Calculated properties

Formula; Symmetry; System; Method; Theoretical band gap [eV]; experiment
HfZn3; I4/mmm; -; HSE06 hybrid DFT; 0.00; -
monoclinic CaHfO₃; C2/m; -; HSE06 hybrid DFT; 5.23; -
monoclinic Sn₄SSe₂Te; C2/m; at the lattice parameters of Pb₄SSe₂Te; HISS; 0.17; -
Au5Al; Cmmm; -; HSE12s; 0.00; -
orthorhombic Hf₂CuNi; Amm2; at the lattice parameters of Hf₂PtNi; HSE12s; 0.00; -
tetragonal Cs₂KMoBrF₅; I4mm; -; HSE06 hybrid DFT; 3.77; -
rhombohedral Sn₇Si; R3m; under biaxial strain of +1.5% in the (112̄0) plane, other dimensions fixed; DFT (PBEsol); 0.00; -
post-perovskite CaSnO₃; -; uniaxial strain ε = -2% along [100]; QSGW; 5.90; unstrained CaSnO3 (orthorhombic perovskite, Pnma): band gap = 4.4 eV
cubic CrIr₃; Pm3̄m; uniaxial strain ε = +3% along [111]; vdW-DF; 0.00; -
tetragonal Pb₄SnS₅; I4/mmm; -; HSE06 hybrid DFT; 0.45; Pb0.8Sn0.2S (alloy, Pnma): band gap = 1.22 eV (295 K, diffuse reflectance)
cubic CaY₂O₄; Fd3̄m; -; DD-r²SCANH+SOC; 7.16; -
orthorhombic KTlS₃; Cmc2₁; +1.12% shear, axes [001] and [010]; HSE06 hybrid DFT; 1.78; -
GaTaO4; Pnc2; -; HSE06 hybrid DFT; 5.12; GaTaO4 (P2/c): band gap = 4.61 eV (powder, diffuse reflectance)
tetragonal Be₂SnGeP₄; I4̄; -0.5% (001) biaxial strain; r2SCAN meta-GGA; 1.14; -
hexagonal MgRhZn; P6̄2m; -; TM; 0.00; -
trigonal Ni₂In₃; P3̄m1; uniaxial strain ε = -0.8% along [112̄0]; r²SCAN+rVV10; 0.00; -
tetragonal Pb₂Cl₅F; I4mm; -; r2SCAN meta-GGA; 1.31; -
hexagonal InP; P6̄m2; -; DFT (PBEsol); 0.00; InP (zincblende, F-43m): band gap = 1.41 eV (0 K)
tetragonal MgWPd₆; P4/mmm; -; r2SCAN meta-GGA; 0.00; -
tetragonal CaMnRhP₂; I4̄m2; uniaxial strain ε = -0.5% along [100]; HSE06 hybrid DFT; 0.00; -
tetragonal Au₂Cu₂TiS₄; I4̄2m; at the lattice parameters of Ag₂Cu₂TiS₄; r2SCAN meta-GGA; 1.05; -
trigonal Ba₃P₂O₂S₆; P3̄m1; -; r2SCAN meta-GGA; 2.46; -
monoclinic LiO₈; C2; -; AM05; 0.00; -
SnMoS4; Amm2; -; r²SCAN+D3(BJ); 0.00; -